Formula; Symmetry; System; lab value; Theory; Result
WSe2 (tungsten selenide); -; Sb_W in a sheet, 1 out of 12; -; r2SCAN; "calculated largest gap near E_F 0.573 eV; calculated energy gap between occupied and unoccupied states 0.000 eV"
La2SiO5; P21/c; -; optical gap = 4.94 eV (undoped, indirect-allowed Tauc plot, diffuse reflectance); DSH; "calculated largest gap near E_F 7.669 eV; calculated energy gap between occupied and unoccupied states 7.669 eV"
K2AcLaS4; P2/m; -; -; r²SCAN+D4; "calculated largest gap near E_F 3.082 eV; calculated energy gap between occupied and unoccupied states 3.082 eV"
RuCd2C6N6; #162; -; -; r2SCAN; "calculated largest gap near E_F 3.168 eV; calculated energy gap between occupied and unoccupied states 3.168 eV"
K2SrTa2O7 (potassium strontium tantalum oxide); #139; F_O (site 1 of 3), 1 out of 14; undoped K2SrTa2O7 (I4/mmm): band gap = 3.8 eV (powder, diffuse reflectance); HSE06; "calculated largest gap near E_F 3.735 eV; calculated energy gap between occupied and unoccupied states 0.000 eV"
Sn5S6Se4; #8; Al_Sn (next to 6 S), 1 out of 10; undoped SnS1.2Se0.8 (alloy, P-3m1): optical gap = 1.71 eV (300 K, piezoreflectance); HSE06+D3(BJ); "calculated largest gap near E_F 1.294 eV; calculated energy gap between occupied and unoccupied states 0.000 eV"
Cs4KLiFe2F12; R-3m; -; -; HSE06; "calculated largest gap near E_F 5.280 eV; calculated energy gap between occupied and unoccupied states 5.280 eV; largest local magnetic moment (spin contribution) 4.238 Bohr magnetons"
Rb2CaCdF6; Fm-3m; -; -; DSH; "calculated largest gap near E_F 11.04 eV; calculated energy gap between occupied and unoccupied states 11.04 eV"
CsLaTe2; R-3m; S substituting for Te, 1 in 14; -; LDA; "calculated largest gap near E_F 1.494 eV; calculated energy gap between occupied and unoccupied states 1.494 eV"
Al2PSb; Pmc21; -; -; HSE06; "calculated largest gap near E_F 1.436 eV; calculated energy gap between occupied and unoccupied states 1.436 eV"
chalcopyrite ZnSnN2; -; -; -; HSE06; "calculated largest gap near E_F 1.204 eV; calculated energy gap between occupied and unoccupied states 1.204 eV"
CdAt2; #166; -; -; rVV10; "calculated largest gap near E_F 0.981 eV; calculated energy gap between occupied and unoccupied states 0.981 eV"